First-principles data

When InTaO4 (P2/c) is measured, the volume is 11.98 Å³/atom (diffraction). AM05 gives wolframite InTaO4 (P2/c) an average volume per atom of 12.2 Å3/atom. PBEsol predicts that rhombohedral Fe3Mn3Pt2 (No. 166) (remark: not the ground state) has an average volume per atom of 12.6 Å3/atom. PBEsol gives Fe2PdPt6 (C2/m) an average volume per atom of 14.3 Å3/atom. PET-OMat-S (machine-learned potential) predicts that WIrCo2 (Cmcm) (+1.6% biaxial strain in the (010) plane) has an average volume per atom of 13.0 Å3/atom.